First-principles data

Q: What does DFT-r2SCAN give for AgCu (space group P4/mmm) (+3% uniaxial strain along [001])?
A: The calculated energy band gap is 0.00 eV.

Task: estimate the rev-vdW-DF2 result for Na$_{2}$O$_{3}$Te (space group Pma2).
Answer: calculated smallest direct gap 3.126 eV

Task: estimate the DFT-r2SCAN result for AlS (space group I4/mcm) (under 2 GPa).
Answer: a 7.483 Å, unit-cell parameter c 5.702 Å, ρ 2.456 g/cm3 and mean nearest-neighbour (NN) spacing 2.395 Å

Task: estimate the DFT-PBEsol result for CdIn (space group Pmmn) ((001) plane strained biaxially by -1.5%).
Answer: calculated energy band gap 0.00 eV

Task: estimate the DFT-r2SCAN result for GeN$_{3}$O$_{2}$Y$_{3}$ (space group Fmm2).
Answer: maximum distance from Y to its first-shell neighbors 2.774 Å

Task: estimate the DFT-PBE result for CsF$_{2}$Tl (space group P4/mmm).
Answer: calculated energy band gap 3.16 eV

Q: What does DFT (LDA) give for GaLu$_{3}$O$_{6}$ (space group R3)?
A: The calculated energy band gap is 3.93 eV.

Q: What does DFT-PBE give for HfVO4 (space group P21) (spins ferromagnetic)?
A: The E$_{f}$ is -2.81 eV/atom.

Task: estimate the DFT (LDA) result for NiAg2 (space group I4/mmm) (remark: doubtful).
Answer: DOS near E$_{F}$ (about ±0.2 eV) 0.630 states/eV per atom

Q: What does DFT-PBEsol give for Al$_{7}$As$_{2}$P$_{4}$Sb (space group Cm)?
A: The mean distance d$_{avg}$ of the 4 nearest atoms from the Al site is 2.439 Å.

Task: estimate the DFT-PBE result for B$_{2}$CLi$_{2}$Y (space group I4/mmm).
Answer: DOS near E$_{F}$ (about ±0.2 eV) 0.325 states/eV per atom

Q: What does DFT-PBE give for a 2D sheet of S$_{2}$Sn (biaxial strain ε$_{∥}$ = +3%)?
A: The electron affinity is 5.38 eV.

Task: estimate the DFT-r2SCAN result for O$_{4}$SiSn (space group P2$_{1}$).
Answer: calculated energy band gap 3.72 eV

Task: estimate the DFT-PBEsol result for NbO$_{4}$Sb (space group Cmmm) (under 8 GPa).
Answer: mean atomic volume 12.7 A^3/atom
In experiments on NbO4Sb (Pna21) at ambient pressure, the volume is 13.47 Å³/atom (diffraction).

Q: What does r2SCAN+D4 give for trigonal Te (space group P3$_{1}$21) (uniaxial strain ∥ [1$\bar{1}$00]: -4.5%)?
A: The strain energy is 4.134 meV/atom and the uniaxial stress (tension positive) is -0.871 GPa.

Q: What does PET-OMat-S (machine-learned potential) give for SbSc (space group Fm$\bar{3}$m) (in the ScAs lattice) (remark: without LO-TO splitting)?
A: The highest phonon wavenumber at q = 0 (without LO–TO splitting) is 295 cm⁻¹.

Q: What does DFT-PBEsol give for CoCu (space group Cmmm) (under 5 GPa)?
A: The a is 2.588 Å, the unit-cell edge length b is 3.998 Å, the unit-cell parameter c is 4.131 Å, the ρ is 9.518 g/cm3, the mean nearest-neighbour (NN) spacing is 2.381 Å and the min. Cu–1NN distance is 2.381 Å.

Q: What does HSE06@PBE give for F$_{2}$INaO$_{2}$ (space group Cmcm) ((010) plane strained biaxially by +2.4%)?
A: The calculated smallest direct gap is 6.022 eV.

Q: What does r2SCAN+rVV10 give for ClFe$_{2}$P (space group P4mm)?
A: The DOS near E$_{F}$ (about ±0.2 eV) is 0.524 states/eV per atom, the average v$_{F}$ is 3.205 10⁵ m/s, the spin polarization around the Fermi energy is 5.33 % and the largest local spin magnetic moment μ$_{spin}$ is 2.586 Bohr magnetons.

Task: estimate the DFT-r2SCAN result for STaTe (space group P$\bar{6}$m2).
Answer: DOS near E$_{F}$ (about ±0.2 eV) 1.096 states/eV per atom

Q: What does GFN1-xTB (tight binding) give for MoSe$_{8}$W$_{3}$ (space group Pmm2) ((010) plane strained biaxially by +1.5%)?
A: The hole effective mass (harmonic mean over directions) is 0.673 m_e, the strain energy is 5.031 meV/atom and the mean in-plane stress (negative in compression) is 2.722 GPa.

Task: estimate the r2SCAN+rVV10 result for AlGaSb$_{2}$ (space group P3m1) ((11$\bar{2}$0) plane strained biaxially by +1%).
Answer: calculated energy band gap 0.42 eV

Q: What does DFT-PBE give for Sr2Bi2O4BrCl (space group Amm2) (-2.25% biaxial strain in the (001) plane, other dimensions held)?
A: The mean nearest-neighbour (NN) spacing is 2.482 Å, the min. Sr–1NN distance is 2.473 Å and the maximum distance from Sr to its first-shell neighbors is 2.479 Å.

Q: What does DFT-PBE give for ClCsO$_{3}$ (space group R3m)?
A: The ε(0) is 6.4.

Task: estimate the DFT-PBEsol result for GeSi2O6 (space group C222).
Answer: a 5.172 Å, unit-cell edge length b 9.084 Å, unit-cell parameter c 5.695 Å, ρ 2.790 g/cm3 and mean nearest-neighbour (NN) spacing 1.640 Å

Q: What does HSE06@PBE give for CdSSeZn (space group Pmm2)?
A: The calculated energy band gap is 1.94 eV.
Experimentally, Cd0.5Zn0.5S0.5Se0.5 (wurtzite, P63mc) has a band gap of 2.43 eV (film, 300 K, optical transmission).

Task: estimate the HSE06@PBE result for AuF$_{6}$Li (space group R$\bar{3}$) ((0001) plane strained biaxially by -1.6%).
Answer: calculated smallest direct gap 4.409 eV

Q: What does DFT-PBE give for GeO$_{7}$Sc$_{2}$Si (space group Cm)?
A: The mean atomic volume is 12.3 A^3/atom.

Task: estimate the HSE06@PBE result for a 2D sheet of Cl$_{4}$HgZn (in-plane uniaxial ε = +3%, ⊥ shortest lattice translation).
Answer: calculated smallest direct gap 3.953 eV

Q: What does DFT-PBEsol give for Magnéli phase V5O9 (space group P-1) (+2.4% biaxial strain in the (001) plane, other dimensions held)?
A: The calculated energy band gap is 0.00 eV.
When unstrained V5O9 (P-1) is measured, the band gap is 0.2 eV.

Q: What does DFT-PBEsol give for GaIn$_{2}$Sb$_{3}$ (space group P3m1) (uniaxial strain ∥ [0001]: -2%)?
A: The calculated energy band gap is 0.00 eV.

Task: estimate the DFT-PBEsol result for CoIn$_{3}$Lu$_{2}$ (space group P6$_{3}$/mmc).
Answer: DOS near E$_{F}$ (about ±0.4 eV) 0.686 states/eV per atom, spin polarization around the Fermi energy 0.79 % and largest local spin magnetic moment μ$_{spin}$ 0.154 Bohr magnetons